Calculated properties

Ti4GaC2S [P-6m2], (11-20) facet, 4.7 Å thick film; HSE06; electronic density of states near the Fermi level (within about 0.2 eV) 0.419 states/eV per atom
In2AlSb3 [Cmc2_1], (100) facet, 8.9 Å thick film; HSE06; computed E_gap 0.00 eV
MgLaIr2Ge2 [P-3m1], Ca replacing La (Ca(La)), 1 out of 6; PET-OMat-S (machine-learned potential); substitution energy 0.93 eV
MnPd3 [P63/mmc]; PBEsol; electronic density of states near the Fermi level (within about 0.4 eV) 1.054 states/eV per atom; spin polarization ratio near the Fermi energy 13.66 %; maximum site-projected spin moment 3.941 Bohr magnetons; vs measured: MnPd3 (phase not stated): ordered moment = 4 μB (for Mn, neutron diffraction)
ZnCN2 [I-42d], (110) surface, 6.2 Å film; HISS (remark: doubtful: the cells may differ in a second way, such as a distortion that only some of them made, so their differences needn't come from the stated change); computed E_gap 5.47 eV; vs measured: bulk ZnCN2 (I-42d): band gap = 4.32 eV (indirect gap)
Cu5Al [P-62m], (10-10) facet, 7.6 Å thick film; PBEsol; electronic density of states near the Fermi level (within about 0.2 eV) 0.339 states/eV per atom
Ag2TcBr6 [R-3], two-dimensional structure, 1-layer; HSE03; computed E_gap 0.00 eV
NaCl-type CeO, (001) facet, 7.4 Å thick film; HSE06; electronic density of states near the Fermi level (within about 0.2 eV) 0.750 states/eV per atom